Relaxed structures from a DFT study of BP (F-43m) with Cd on 1.56% of the B sites (6.7×10²⁰ cm⁻³); periodic array of neutral dopants, at the undoped r2SCAN lattice

They can include metastable forms, forms that only their symmetry keeps from distorting, and reference structures, such as a clean host or a free molecule. Many lattices were held, and may come from another functional.

A doped cell (63 B, 1 Cd and 64 P atoms), relaxed in r2SCAN on the undoped crystal's lattice:
128
Lattice="0 9.0723 9.0723 9.0723 0 9.0723 9.0723 9.0723 0" pbc="T T T"
Cd 0 0 0
B 2.315 2.315 0.006
B 4.536 4.536 -0.001
B 6.757 6.757 0.006
P 3.429 3.429 1.13
P 5.644 5.644 1.13
P 1.328 1.328 1.328
P 7.745 7.745 1.328
B 2.315 0.006 2.315
B 0.006 2.315 2.315
B 9.067 6.757 2.315
B 6.757 9.067 2.315
P 3.429 1.13 3.429
P 1.13 3.429 3.429
P 5.671 3.401 3.401
P 7.943 5.644 3.429
P 3.401 5.671 3.401
P 5.644 7.943 3.429
P 10.205 7.94 3.406
P 7.94 10.205 3.406
B 4.536 -0.001 4.536
B -0.001 4.536 4.536
B 4.536 4.536 4.536
B 9.073 4.536 4.536
B 6.804 6.804 4.54
B 11.339 6.805 4.537
B 4.536 9.073 4.536
B 9.072 9.072 4.54
B 6.805 11.339 4.537
B 11.34 11.34 4.54
P 5.644 1.13 5.644
P 7.943 3.429 5.644
P 1.13 5.644 5.644
P 3.429 7.943 5.644
P 3.401 3.401 5.671
P 5.671 5.671 5.671
P 10.206 5.67 5.67
P 7.939 7.939 5.673
P 12.474 7.939 5.67
P 5.67 10.206 5.67
P 10.206 10.206 5.673
P 7.939 12.474 5.67
B 6.757 0.006 6.757
B 9.067 2.315 6.757
B 6.804 4.54 6.804
B 11.339 4.537 6.805
B 0.006 6.757 6.757
B 4.54 6.804 6.804
B 9.072 6.805 6.805
B 13.607 6.805 6.805
B 2.315 9.067 6.757
B 6.805 9.072 6.805
B 11.34 9.072 6.805
B 4.537 11.339 6.805
B 9.072 11.34 6.805
B 13.605 11.34 6.804
B 6.805 13.607 6.805
B 11.34 13.605 6.804
P 7.745 1.328 7.745
P 1.328 7.745 7.745
P 5.644 3.429 7.943
P 10.205 3.406 7.94
P 3.429 5.644 7.943
P 7.939 5.673 7.939
P 12.474 5.67 7.939
P 5.673 7.939 7.939
P 10.207 7.938 7.938
P 14.738 7.94 7.94
P 3.406 10.205 7.94
P 7.938 10.207 7.938
P 12.472 10.206 7.939
P 5.67 12.474 7.939
P 10.206 12.472 7.939
P 7.94 14.738 7.94
B 6.757 2.315 9.067
B 4.536 4.536 9.073
B 9.072 4.54 9.072
B 2.315 6.757 9.067
B 6.805 6.805 9.072
B 11.34 6.805 9.072
B 4.54 9.072 9.072
B 9.072 9.072 9.072
B 13.605 9.072 9.072
B 6.805 11.34 9.072
B 11.34 11.34 9.072
B 9.072 13.605 9.072
P 7.94 3.406 10.205
P 5.67 5.67 10.206
P 10.206 5.673 10.206
P 3.406 7.94 10.205
P 7.938 7.938 10.207
P 12.472 7.939 10.206
P 5.673 10.206 10.206
P 10.207 10.207 10.207
P 14.738 10.205 10.205
P 7.939 12.472 10.206
P 12.474 12.474 10.206
P 10.205 14.738 10.205
B 6.805 4.537 11.339
B 11.34 4.54 11.34
B 4.537 6.805 11.339
B 9.072 6.805 11.34
B 13.605 6.804 11.34
B 6.805 9.072 11.34
B 11.34 9.072 11.34
B 4.54 11.34 11.34
B 9.072 11.34 11.34
B 13.607 11.339 11.339
B 6.804 13.605 11.34
B 11.339 13.607 11.339
P 7.939 5.67 12.474
P 5.67 7.939 12.474
P 10.206 7.939 12.472
P 7.939 10.206 12.472
P 12.474 10.206 12.474
P 10.206 12.474 12.474
P 14.743 12.474 12.474
P 12.474 14.743 12.474
B 6.805 6.805 13.607
B 11.34 6.804 13.605
B 9.072 9.072 13.605
B 6.804 11.34 13.605
B 11.339 11.339 13.607
B 13.609 13.609 13.609
P 7.94 7.94 14.738
P 10.205 10.205 14.738
P 12.474 12.474 14.743
P 14.743 14.743 14.743
